Simulation summary

Crystal, Space group, System, Theory, Remark, Result, lab value
ordered Si0.5Ge0.25Sn0.25, #115, "(110) plane strained biaxially by +1%, remaining dimensions unchanged", PET-MAD-S 1.6 (machine-learned potential), -, lowest zone-center optical phonon frequency (negative if imaginary) 89.71 cm^-1, -
ThCr2Si2-type LaCo2P2, I4/mmm, spins alternating (001) planes, PBEsol, doubtful, a-axis length 3.711 Å; lattice parameter c 11.25 Å, "LaCo2P2 (tetragonal layered ThCr2Si2-type, I4/mmm): a = 3.814, c = 11.041 Å (powder, diffraction)"
LiPbN, #131, at a pressure of 1.5 GPa, PBE, -, V/N 17 A^3/atom, -
ordered RuGe0.5Si0.5, #4, "ε_[010] = -0.75%, uniaxial", PET-OMat-S (machine-learned potential), -, V/N 14 A^3/atom, -